Compound & Space group & System & Theory & Remark & Resistivity ρ at 300 K [uOhm cm] & experiment \\
\hline
hexagonal MoP & - & uniaxial strain ∥ [1-100]: +1.5% & r²SCAN & - & 11.5 & - \\
AlB2-type MgB2 & P6/mmm, No. 191 & biaxial ε∥ = -0.8%, (11-20) plane & r²SCAN & - & 6.1 & unstrained MgB2 (AlB2 type, P6/mmm): resistivity = 10 μΩ cm (300 K, clean sample) \\
NbSiC2 & P3m1, No. 156 & - & PBEsol & doubtful & 106.6 & - \\
WMoC & R3m & - & PBEsol & - & 12.1 & - \\
Ti2AlC MAX phase & P63/mmc & at 15 GPa & PBEsol & - & 9.2 & Ti2AlC (P63/mmc) at ambient pressure: resistivity = 36 μΩ cm (295 K) \\
LaAl2Ge2 & P-3m1 & - & PBEsol & - & 21.7 & - \\
hcp Y & P6_3/mmc, No. 194 & - & r²SCAN & - & 60.2 & resistivity = 59.6 μΩ cm (polycrystal, 295 K, handbook value) \\
Nb2CSn MAX phase & - & - & PBEsol & - & 14.8 & resistivity = 57.7 μΩ cm (211 MAX phase, 300 K) \\
InTe & Fm-3m, No. 225 & - & PBEsol & - & 18.1 & - \\
WC-type NbN & P-6m2 & +2% uniaxial strain along [11-20] & PBEsol & doubtful & 30.4 & unstrained NbN (cubic, Fm-3m): resistivity = 58 μΩ cm \\
AuCu3-type In3Y & Pm-3m, No. 221 & in the unit cell of YSn3 & PBEsol & - & 15.1 & unstrained In3Y (Pm-3m): resistivity = 8 μΩ cm (single crystal, 295 K, four-wire resistance) \\
Rb & Im-3m & at 3 GPa & r²SCAN & - & 4.6 & Rb (Im-3m) at ambient pressure: resistivity = 12.5 μΩ cm (DC) \\
rock-salt SnAs & Fm-3m & at 4.5 GPa & r²SCAN & - & 6.6 & SnAs (Fm-3m) at ambient pressure: resistivity = 50 μΩ cm (298 K) \\
NbTa2CN2 & P3m1, No. 156 & - & PBEsol & - & 18.9 & - \\
1T-LiTiS2 & P-3m1 & - & PBEsol & - & 77.3 & - \\
Ta3Ru2Al & P4/mmm & - & PBEsol & - & 46.9 & - \\